When Y3Fe5O12 [Ia-3d] is calculated with HSEsol, the volume is 11.5 Å³ per atom. Measurements on it find a volume of 11.79 Å³/atom (diffraction).